First-principles data

| compound | space group | system | method | remark | computed minimum vertical gap between the valence and conduction bands [eV] | lab value |
|---|---|---|---|---|---|---|
| CdI2-type VCl2 | P-3m1 | - | PBE+U | - | 3.05 | - |
| KAg2PS4 | I-42m | - | optB86b-vdW | - | 1.60 | - |
| rhombohedral TiF$_3$ | - | - | r²SCAN | - | 0.53 | - |
| BaLa2In2S7 | Pbam | on the r2SCAN structure | LC-ωPBE | - | 6.96 | - |
| wolframite-type WFeO$_4$ | - | at the r2SCAN+U geometry | G0W0@r2SCAN+U | - | 1.69 | - |
| antiferroelectric orthorhombic NbNaO$_3$ | #57 | at the r2SCAN geometry | DD-r2SCANH with spin-orbit coupling | - | 4.53 | smallest direct gap = 4.45 eV (295 K, spectroscopic ellipsometry) |
| Rb2Cu2TiS4 | P42/mcm | on the r2SCAN structure | DD-r2SCANH with spin-orbit coupling | - | 3.57 | - |
| alpha-Li$_3$N | - | at the r2SCAN geometry | r2SCAN0 | - | 3.16 | - |
| α-SnO | #129 | - | HSE06, corrected for spin-orbit coupling | - | 2.66 | smallest direct gap = 2.27 eV |
| Y3Fe5O12 | Ia-3d | - | r2SCAN+D3 | - | 1.63 | band gap = 2.8 eV |
| Zn$_2$GeO$_4$ | #148 | at the r2SCAN geometry | PBE0 | - | 4.79 | band gap = 4.68 eV |
| Ga$_2$EuSe$_4$ | #70 | - | r2SCANh | - | 1.49 | - |
| Tl$_3$AsSe$_3$ | #160 | - | r2SCAN-L | - | 0.98 | band gap = 1.3 eV |
| Ti$_2$Sm$_2$O$_5$S$_2$ | #139 | at the r2SCAN geometry | CAM-B3LYP | 4f levels left out | 4.73 | band gap = 2.1 eV |
| perovskite ScGdO$_3$ | - | at the r2SCAN geometry | LAK | - | 4.99 | - |
| La2Ti2O7 | P21 | - | B3LYP | - | 4.93 | optical gap = 4.05 eV (from a Tauc plot, at an unstated temperature, by diffuse reflectance, on a powder) |